{"formula": "PtS", "sg": "P4_2/m", "case": "-1.5% uniaxial strain along [110]", "experiment": "unstrained PtS (P42/mmc): volume = 18.36 Å³/atom (diffraction)", "xc": "PET-MAD-S 1.6 (machine-learned potential)", "average volume per atom [Å3/atom]": 17.1}
{"formula": "Ba5Sb2OSe", "sg": "P4/mmm", "xc": "HSE06", "average volume per atom [Å3/atom]": 37.1}
{"formula": "TaAu5", "sg": "P2/m", "xc": "PET-OMat-S (machine-learned potential)", "average volume per atom [Å3/atom]": 17.9}
{"formula": "Mg2Si", "sg": "Fm-3m", "case": "-1% biaxial strain in the (001) plane", "experiment": "unstrained Mg2Si (Fm-3m): volume = 21.22 Å³/atom (diffraction)", "xc": "r2SCAN", "average volume per atom [Å3/atom]": 20.8}
{"formula": "LaMn2AlGaGe", "sg": "P4mm", "xc": "LDA", "average volume per atom [Å3/atom]": 17.4}
{"formula": "Cu3AgCl4", "sg": "I-42m", "case": "-1.6% biaxial strain in the (001) plane", "xc": "HSEsol", "average volume per atom [Å3/atom]": 20.5}
{"formula": "GaAl3P2Sb2", "sg": "P-4m2", "xc": "PBEsol", "average volume per atom [Å3/atom]": 24.3}
{"formula": "VSi2", "sg": "Fddd", "case": "-0.5% biaxial strain in the (100) plane", "experiment": "unstrained VSi2 (P6422): volume = 12.82 Å³/atom (diffraction)", "xc": "r2SCAN+rVV10", "average volume per atom [Å3/atom]": 12.4}